{"compound": "ZrMoTe4", "space_group": "P21/m, no. 11", "method": "rVV10", "length of lattice vector a [Å]": 6.623, "lattice constant b [Å]": 3.746, "unit cell dimension c [Å]": 14.10, "D_calc [g cm⁻³]": 6.707, "mean NN distance [Å]": 2.845, "β (conventional cell) [°]": 99.08}
{"compound": "Co2Al5(100) surface", "space_group": "C2/m, no. 12", "system": "4.2-Å-thick slab", "method": "DFT-PBE", "work function Φ [eV]": 4.41}
{"compound": "GaNbO4(010) surface", "space_group": "Cmmm, no. 65", "system": "6.7-Å-thick slab", "method": "DFT-PBEsol", "surface energy per unit area [J/m²]": 0.22}
{"compound": "Cd3Zn3S5Se", "space_group": "P3m1, no. 156", "system": "neutral cadmium vacancy defect (site 2 of 3), 36 atoms per supercell, pure elements as reference", "method": "DFT-PBEsol", "formation energy E_f [eV]": 3.64}
{"compound": "TiMoP2", "space_group": "Imm2, no. 44", "method": "DFT-PBE", "lowest zone-center optical phonon frequency (negative if imaginary) [1/cm]": 197.8}
{"compound": "TaWO4", "space_group": "Cmmm, no. 65", "system": "bromine dopant on an oxygen site (next to 2 Ta and 1 W), x_Br = 25%", "method": "DFT-r2SCAN", "density of states within about 0.4 eV of the Fermi energy [states/eV per atom]": 0.401}
{"compound": "HfTiGa2As2", "space_group": "C2, no. 5", "method": "MACE-MPA-0 (machine-learned potential)", "bulk elastic modulus [GPa]": 101}
{"compound": "stishovite (SiO2)", "system": "germanium dopant on a silicon site, 1 out of 8", "method": "PBEsol+D3", "remark": "doubtful: it includes the strain energy of another functional's geometry", "substitution energy E_sub [eV]": 3.79}
{"compound": "Ga2AlAsSb2", "space_group": "Imm2, no. 44", "method": "PBE+D3(BJ)", "remark": "doubtful: the gap is so narrow that the bands may be crossed or inverted", "computed bandgap [eV]": 0.06}
{"compound": "HfZrCN", "space_group": "R3m, no. 160", "method": "DFT-r2SCAN", "density of states within about 0.2 eV of the Fermi energy [states/eV per atom]": 0.233, "mean Fermi velocity ⟨v_F⟩ [10⁵ m/s]": 8.821}
{"compound": "ordered Hg0.5Zn0.5Se(11-20) surface", "space_group": "R3m, no. 160", "system": "8.5-Å-thick slab", "method": "DFT-PBE", "computed bandgap [eV]": 1.07}
{"compound": "InS", "space_group": "P63/mmc, no. 194", "method": "HSE06@PBE", "computed smallest valence-to-conduction band gap at the same k-point [eV]": 1.553, "observed": "InS (Pnnm): smallest direct gap = 2.44 eV (single crystal, 300 K, optical measurements)"}
{"compound": "InGa3Al2N6", "space_group": "P3m1", "system": "neutral Ga vacancy (site 2 of 3), 36-atom cell, from the pure elements", "method": "WC", "remark": "doubtful: it includes the strain energy of another functional's geometry", "formation energy E_f [eV]": 7.29}
{"compound": "alpha-LiAlO2", "space_group": "R-3m", "system": "(11-20) surface, 5.6 Å film", "method": "DFT-PBEsol", "mean NN distance [Å]": 1.844, "film thickness measured between the outermost atomic centers [Å]": 4.251, "minimum nearest-neighbour distance [Å]": 1.766}
{"compound": "Al2PAs", "space_group": "P3m1", "system": "(11-20) surface, 7.9 Å film", "method": "MACE-MPA-0 (machine-learned potential)", "surface energy per unit area [J/m²]": 0.64}
{"compound": "θ-Al2Cu", "system": "gallium dopant on an aluminum site, 1 out of 16", "method": "MACE-MPA-0 (machine-learned potential)", "substitution energy E_sub [eV]": 0.11}
{"compound": "MgCo3O4", "space_group": "P2/m, no. 10", "method": "DFT-PBEsol", "density of states within about 0.4 eV of the Fermi energy [states/eV per atom]": 0.722, "largest local spin magnetic moment μ_spin [μB]": 2.353}
{"compound": "SrAg4CdO4", "space_group": "C2, no. 5", "system": "neutral silver vacancy defect (site 2 of 2), 30-atom host supercell", "method": "DFT-PBE", "mean outward relaxation of the nearest neighbours around the defect [Å]": -0.049, "max. displacement of host atoms [Å]": 0.923}
{"compound": "SnIrO4", "space_group": "I41md", "method": "DFT-PBEsol", "remark": "without LO-TO splitting", "highest phonon wavenumber at q = 0 (without LO–TO splitting) [1/cm]": 762}
{"compound": "Ta2O5(010) surface", "space_group": "Pmmn, no. 59", "system": "6.6-Å-thick slab", "method": "DFT-PBE", "surface energy per unit area [J/m²]": 0.63}
{"compound": "WGeSi(110) surface", "space_group": "I4mm, no. 107", "system": "7.0-Å-thick slab", "method": "DFT-PBE", "mean NN distance [Å]": 2.554, "film thickness measured between the outermost atomic centers [Å]": 5.114, "minimum nearest-neighbour distance [Å]": 2.500}
{"compound": "BiSb3Se2Te4", "space_group": "Pm, no. 6", "system": "isolated sheet, 2-layer stack", "method": "PBE+D3(BJ)", "cleavage energy [J/m²]": 0.44}
{"compound": "WSeTe", "system": "neutral tellurium vacancy defect in a sheet, 36-atom host supercell", "method": "HSE06@PBE", "remark": "doubtful", "ionisation energy [eV]": 5.47}
{"compound": "Zr3VC4", "space_group": "Pm-3m", "system": "Ti substituting for V, 1 in 4", "method": "DFT-PBEsol", "length of lattice vector a [Å]": 4.566, "average distance from the dopant site to its 6 nearest neighbors [Å]": 2.317, "relative change in mean atomic volume [%]": 0.568}